Calculated properties

- LaIr2Ge2 (P4/nmm): r²SCAN frequency-pressure slope of the highest phonon mode 3.4 cm-1/GPa, Gruneisen parameter of the highest phonon mode 2.09, minimum phonon Gruneisen parameter with a low-frequency cutoff of 50 cm-1 0.3, bulk modulus 162 GPa
- hexagonal Ti3Al (trititanium aluminide) (#194): r²SCAN frequency-pressure slope of the highest phonon mode 4.4 cm-1/GPa, Gruneisen parameter of the highest phonon mode 1.68, minimum phonon Gruneisen parameter with a low-frequency cutoff of 50 cm-1 0.6, bulk modulus 121 GPa [measured: bulk modulus 113 GPa]
- orthorhombic TiTl2O3 (#62): r²SCAN frequency-pressure slope of the highest phonon mode 9.2 cm-1/GPa, Gruneisen parameter of the highest phonon mode 0.30, bulk modulus 25 GPa
- monoclinic AgZnPO4 (silver zinc phosphate) (#14): r²SCAN frequency-pressure slope of the highest phonon mode 4.7 cm-1/GPa, Gruneisen parameter of the highest phonon mode 0.29, minimum phonon Gruneisen parameter with a low-frequency cutoff of 50 cm-1 -1.2, bulk modulus 67 GPa